DFT (r2SCAN) gives MoCrGe2S2 (P2/m) (remark: not the ground state) a density of states N(E) averaged over approximately E_F ± 0.2 eV of 0.566 states/eV per atom, a spin polarization near the Fermi level of -9.45 % and a maximum local spin moment of 1.661 Bohr magnetons.
SCAN predicts that SrCaTi2O6 (Fm-3m) (remark: doubtful) has a hole effective mass m_h* harmonically averaged over directions of 1.156 m_e.
DFT (PBE) gives SrCaCo2O4 (I4/mmm) (+0.75% biaxial strain in the (110) plane) a density of states N(E) averaged over approximately E_F ± 0.2 eV of 0.666 states/eV per atom, a spin polarization near the Fermi level of -74.82 %, a maximum local spin moment of 1.772 Bohr magnetons, a strain energy per atom of 0.700 meV atom⁻¹ and an average in-plane stress (tensile positive) of 1.300 GPa.
Experimentally, Er (P63/mmc) has a volume of 30.64 Å³/atom (diffraction). PET-OMat-S (machine-learned potential) gives Er (P63/mmc) a volume per atom of 30.9 Å³ per atom.